formula  symmetry  system  lab value  method  remark  result
cubic LiCa4B3N6  Im-3m, #229  -  -  HSE  -  wavenumber of the lowest-lying optical phonon at the Brillouin zone centre (negative if imaginary) 139.2 cm-1
Pt3Ga  Pm-3m  on the lattice of Pt3Pb  -  HSE  without LO-TO splitting  highest-frequency Γ mode without LO–TO splitting 137 cm-1
rhombohedral Y2Co3Ge  R-3m, #166  -  -  HSE  -  C33 241.5 GPa; C44 24.06 GPa; highest Γ-point phonon frequency of the simulation cell 301.5 cm-1; ν (Hill average) 0.339; longitudinal sound velocity v_l (polycrystalline) 5.026 km/s; polycrystalline transverse sound velocity 2.482 km/s
MgAuZn2Se4  I-42m  -  -  PET-OMAD-S (machine-learned potential)  -  wavenumber of the lowest-lying optical phonon at the Brillouin zone centre (negative if imaginary) 36.44 cm-1
Sr4Mg4Si3Ge  Pm  -  -  PET-OMAD-S (machine-learned potential)  -  bulk modulus K 42 GPa
tetragonal RbF2  I4/mmm, #139  under uniaxial strain of +3% in the [100] direction  -  SevenNet-l3i5 (machine-learned potential)  -  energy difference ΔE with respect to the unstrained lattice 1.771 meV atom⁻¹; uniaxial stress (+ tensile, − compressive) 0.954 GPa
rhombohedral ordered Sc0.5In0.5N  R-3m, #166  at 10 gigapascals  -  HSE  -  calculated band-gap energy 3.10 eV
tetragonal ordered In0.25Al0.75Sb  I4/mmm, #139  -  -  r²SCAN  -  average DOS within approximately ±0.2 eV of the Fermi level 0.524 states/eV per atom
rhombohedral LaPtSi2  R-3m, #166  -  -  PBEsol+SOC  -  average DOS within approximately ±0.2 eV of the Fermi level 0.397 states/eV per atom; ⟨v_F⟩ 5.408 10⁵ m/s
trigonal Rb3ClI2  P-3m1, #164  -  -  r2SCAN+D4  -  directionally averaged hole effective mass (harmonic mean) 1.475 m_0
As4S7  P-1  -  -  PBEsol0  -  calculated minimum direct band gap 1.453 eV
rhombohedral Cs3NbSe3Te  R3m, #160  -  -  r2SCAN+D3(BJ)  -  average ε_∞ 4.155; mean long-wavelength refractive index 2.038; birefringence Δn (n_e − n_o) 0.020
trigonal Zr2SnSSe5  P3m1, #156  -  -  LDA  -  formation energy from the elements -1.12 eV atom⁻¹
Co3Si  Pm-3m  +1.5% biaxial strain in the (111) plane, other dimensions held  -  r²SCAN  doubtful: the run may have ended in a false, metastable or unconverged electronic or spin state  magnetization M 1.02 μB per atom
tetragonal Cs2MgPbS4  I-42m, #121  -  -  PBEsol+D3  -  bulk modulus K 26 GPa
monoclinic AuNO2F6  P2/m, #10  at 2 gigapascals  -  rVV10  -  wavenumber of the lowest-lying optical phonon at the Brillouin zone centre (negative if imaginary) 38.23 cm-1
orthorhombic Na2MgBrClI2  Immm, #71  -  -  r²SCAN  -  directionally averaged hole effective mass (harmonic mean) 1.088 m_0
α-Ga2O3  R-3c, #167  under biaxial strain of +3% in the (10-10) plane  Ga2O3 (corundum, R-3c): highest zone-centre phonon = 686.7 cm⁻¹ (film, Raman scattering)  GGA-PBEsol  without LO-TO splitting  highest-frequency Γ mode without LO–TO splitting 642 cm-1
orthorhombic Zr2TiGeO8  Pmmm, #47  -  -  LDA  -  calculated band-gap energy 1.10 eV
chalcopyrite In0.5Ga0.5P  I-42d, #122  -  -  LDA  -  mean atomic volume 22.2 Å^3/atom
MoCd4  Im-3m  -  -  GGA-PBEsol  -  bulk modulus K 53 GPa
monoclinic ordered W0.5Mo0.5Al  Pm, #6  with the lattice vectors of WMoNi2  -  r²SCAN  -  room-temperature resistivity 12.0 μΩ cm
CdSiP2 chalcopyrite  -  under biaxial strain of -1.5% in the (001) plane  -  r²SCAN  -  (001) out-of-plane strain 1.787 %
orthorhombic AlB4N5  Imm2, #44  -  -  PET-OMat-S+D3(BJ) (machine-learned potential)  -  VRH shear modulus G 262.1 GPa; Young's modulus E in the Hill approximation 617.6 GPa; ν (Hill average) 0.178; Vickers hardness H_V from an empirical formula 39.58 GPa; longitudinal sound velocity v_l (polycrystalline) 13.85 km/s; polycrystalline transverse sound velocity 8.669 km/s